When orthorhombic ThCuCsTe3 (#63) is calculated with HSE06 hybrid DFT, the ΔHf is -1.22 eV/atom. We ran HSE06 hybrid DFT on trigonal AlSi2C2N (#156) and found that its theoretical direct gap Eg^dir is 2.09 eV. We ran r²SCAN+U+rVV10 on Co3Mn4O14 (C2) and found that its maximum local moment m_max is 2.67 Bohr magnetons, its μ_0M_s is 0.00 T and its energy of the lowest non-ferromagnetic order relative to the ferromagnetic state is -2 meV per magnetic atom. We ran r2SCAN meta-GGA on the (10-17) face of rhombohedral Ru2Nb2Ti3 (#166) and found that its surface energy σ is 2.46 J m⁻². We ran r²SCANh on cubic TiCu4Te4 (#215) and found that its theoretical direct gap Eg^dir is 1.70 eV, its theoretical SOC-corrected band gap is 1.58 eV and its mass per unit volume is 6.28 g/cc. When the (0001) face of rhombohedral Al2PtLi2 (#166) is calculated with r2SCAN meta-GGA, the surface energy σ is 0.76 J m⁻². When tetragonal Nb2Hf4Ba7O18N (#139) is calculated with r2SCAN meta-GGA, the mass per unit volume is 7.58 g/cc, the energy relative to competing phases is 7 meV atom⁻¹, the atomisation energy per atom is 6.74 eV/atom and the density of states at the Fermi level is 0.07 per eV per atom. When tetragonal Mg2YGd2Si3O11N (#82) is calculated with r2SCAN meta-GGA, the mass per unit volume is 5.39 g/cc, the energy relative to competing phases is 21 meV atom⁻¹ and the atomisation energy per atom is 6.49 eV/atom. We ran r2SCAN meta-GGA on the (10-10) face of trigonal Zn3BeMg2P4 (#164) and found that its surface energy σ is 0.72 J m⁻². When rhombohedral Si2O7B2 (#148) is calculated with an optimally tuned hybrid (PBE-based), the theoretical band gap indirectness (E_dir − Eg) from the optimally tuned hybrid is 0.17 eV, the optimally tuned αSR is 39.9 % and the Wannier spread Ω of the orbital used for tuning is 1.39 Å². When monoclinic PaSr2N3 (#12) is calculated with r²SCANh, the ΔHf is -1.52 eV/atom. We ran HSE06 hybrid DFT on Ba3GeI2 (C2/m) and found that its volume per atom is 45.1 Å³ per atom. Measurements on Ba3GeI2 (Fddd) find a volume of 43.70 Å³/atom (diffraction). We ran r2SCAN meta-GGA on Cu2InAlSe2S2 (P1) and found that its magnetic moment per atom is 0.00 μB/atom. When monoclinic Ta8Na3N12 (#12) is calculated with r2SCAN meta-GGA, the magnetic moment per atom is 0.00 μB/atom. We ran HSE06 hybrid DFT on tetragonal SrNaTeF (#129) and found that its theoretical direct gap Eg^dir is 3.36 eV and its theoretical SOC-corrected band gap is 3.06 eV. When rhombohedral ordered Ga0.5Al1.5O3 (#148) is calculated with r2SCAN meta-GGA, the magnetic moment per atom is 0.00 μB/atom.